SnGe13 (No. 8), point defect v_{Ge}⁰ (site 5 of 13), in the germanium-rich limit, using a cell of 42 atoms by PET-OMat-S (machine-learned potential) → formation energy E_f 2.41 eV
KZnSb (No. 187), point defect v_{Zn}⁰, 24-site supercell, all Δμ = 0 relative to the elemental phases by r2SCAN+rVV10 (remark: doubtful) → formation energy E_f 1.42 eV
SrFe2OSe2 (No. 59), point defect Ca_{Sr}, 1 in every 4 substituted by DFT (PBEsol) (remark: not the ground state; doubtful: the moment doesn't fit the electron count, so bands are partly filled on this k-mesh) → net spin magnetisation per cell 26.28 Bohr magnetons, highest spin moment of any atom 2.774 Bohr magnetons
Ca2LaAlN (No. 123), point defect v_{Al}⁰, supercell size: 30 atoms by TM → near-Fermi-level density of states (DOS, window half-width ≈ 0.4 eV) 0.650 states/eV per atom
Co2B (No. 140), point defect Be_{Co}, 1 in every 16 substituted by HSE06 hybrid DFT (remark: doubtful: the cell isn't fully relaxed) → substitutional energy -0.59 eV
2H-WS2, atomically thin sheet, 2 layers thick by r2SCAN+D3(BJ) → E_vac − E_CBM 3.92 eV; vs lab value: WS2 (R3m): electron affinity 3.62 eV (film, 1 layer, inverse photoemission with UPS)
B4PAsSb2 (No. 25), point defect N_{As}, 1 in every 8 substituted by r2SCAN meta-GGA → a-axis lattice constant 3.477 Å, unit cell dimension b 3.481 Å, unit-cell parameter c 9.890 Å, average of the 4 shortest interatomic distances from the doping site 1.734 Å, change in cell volume per atom -1.923 %
D03 Mg3Y (No. 225), point defect v_{Y}⁰, in the yttrium-rich limit, using a cell of 32 atoms by mBEEF → formation energy E_f 0.47 eV
W2Mo13 (No. 2), (010)-oriented surface, film thickness 12.8 Å by r2SCAN meta-GGA (remark: doubtful: a label or description may not fit the structure that was computed) → WF 4.10 eV
W2Si (No. 70), (010)-oriented surface, film thickness 8.4 Å by DFT (PBEsol) → near-Fermi-level density of states (DOS, window half-width ≈ 0.2 eV) 0.737 states/eV per atom
ZnO (No. 61), (001)-oriented surface, film thickness 8.4 Å by HSE06 hybrid DFT → theoretical Eg 2.80 eV; vs lab value: bulk ZnO (phase not stated): band gap 3.44 eV (direct, extrapolated to 0 K)
TiNb2WC2 (No. 6) by HSEsol → near-Fermi-level density of states (DOS, window half-width ≈ 0.4 eV) 0.310 states/eV per atom
Sr2Pt4Ga3Sb (P-4m2), neutral Sb-on-Ga antisite (4-fold site), 30-atom cell, from the pure elements by DFT (PBEsol) → formation energy E_f 0.51 eV
Pd3Te2 (No. 155), point defect v_{Pd}⁰, in the palladium-rich limit, using a cell of 35 atoms by PET-MAD-S 1.6 (machine-learned potential) → formation energy E_f 1.00 eV
MgZn4Se5 (No. 82), point defect Se_{i}⁰, 30-site supercell, all Δμ = 0 relative to the elemental phases by MACE-MPA-0+D3(BJ) (machine-learned potential) → formation energy E_f 1.66 eV
CrRu2Co (No. 123), point defect v_{Co}⁰, supercell size: 32 atoms by r2SCAN meta-GGA (remark: doubtful) → near-Fermi-level density of states (DOS, window half-width ≈ 0.4 eV) 1.033 states/eV per atom, spin polarization near the Fermi level -13.27 %, net spin magnetisation per cell 2.596 Bohr magnetons, highest spin moment of any atom 2.757 Bohr magnetons
BaMo6Te6 (No. 174), point defect Te_{Mo}⁰ (site 1 of 2), 26-site supercell, all Δμ = 0 relative to the elemental phases by r2SCAN+D3(BJ) → formation energy E_f 2.65 eV
Y2OS2 (No. 14), (001)-oriented surface, film thickness 10.1 Å by DFT-LDA → E_vac − E_CBM 3.81 eV
MgZnSe2 (No. 26), point defect Cl_{Se} (site 2 of 2), 1 in every 16 substituted by DFT-LDA → theoretical largest gap near EF 1.778 eV, theoretical E_LUMO − E_HOMO 0.000 eV
SrBeSbH (No. 156), point defect v_{Sr}⁰, 72-site supercell, all Δμ = 0 relative to the elemental phases by optB88-vdW (remark: doubtful: it includes the strain energy of another functional's geometry) → formation energy E_f 4.68 eV
Mo2NiAl5 (No. 123), point defect v_{Ni}⁰, supercell size: 32 atoms by DFT-LDA → near-Fermi-level density of states (DOS, window half-width ≈ 0.4 eV) 0.612 states/eV per atom, spin polarization near the Fermi level -8.95 %, net spin magnetisation per cell 1.077 Bohr magnetons, highest spin moment of any atom 0.262 Bohr magnetons
FeCoPt3Ni4 (Cm) by r2SCAN meta-GGA → mean separation ⟨d⟩ between cobalt and its 12 closest neighbors 2.600 Å, mean separation ⟨d⟩ between iron and its 12 closest neighbors 2.600 Å
BaCaO2 (No. 187) by DFT (PBEsol) → volume per atom 16.6 Å³ per atom
Hf4Ru3Ir, thin film exposing the (100) face, thickness ≈ 11 Å, indexed as {110} in the underlying cubic cell, Pt substituted for the outermost Ru by r2SCAN meta-GGA → WF 3.96 eV
FeIr3 (No. 123), point defect W_{Fe}, 1 in every 8 substituted by DFT (PBEsol) → a-axis lattice constant 3.783 Å, unit-cell parameter c 3.781 Å, average of the 12 shortest interatomic distances from the doping site 2.686 Å, change in cell volume per atom 1.221 %
Bi2Se2Te (Cm) by HSEsol → theoretical Eg 0.77 eV; vs lab value: Bi2Se2Te (alloy, R-3m): band gap 0.25 eV (ARPES at 10-80 K)
Y2InAlN4 (No. 6) by DD-r2SCANH → theoretical largest gap near EF 2.339 eV, theoretical E_LUMO − E_HOMO 2.339 eV
Zr4Ti4Zn4GaSi3 (No. 23) by DFT (PBEsol) → ΔEf -0.45 eV atom⁻¹
pyrite-type GeN2 (No. 205), point defect Sn_{Ge}, 1 in every 8 substituted by SOGGA11 → substitutional energy 1.11 eV
Li2HfTeO6 (No. 146), point defect v_{O}⁰ (4-fold site), supercell size: 70 atoms by r2SCAN+D3(BJ) (remark: doubtful: the cell isn't fully relaxed) → theoretical largest gap near EF 3.007 eV, theoretical E_LUMO − E_HOMO 3.007 eV; vs lab value: undoped Li2HfTeO6 (R3): band gap 3.98 eV (powder)
ZnCd4Se4S (I-4) by Stillinger-Weber (force field) → modulus of rigidity (Hill average) 32.85 GPa, aggregate Young's modulus Y (VRH) 82.78 GPa, elastic stiffness coefficient c11 97.61 GPa, elastic stiffness coefficient c12 36.14 GPa, elastic stiffness coefficient c13 39.22 GPa, elastic stiffness coefficient c33 93.05 GPa
YSc3Zn8 (No. 156), point defect Y_{Zn}⁰ (site 4 of 4), supercell size: 36 atoms by r2SCAN meta-GGA → near-Fermi-level density of states (DOS, window half-width ≈ 0.4 eV) 0.719 states/eV per atom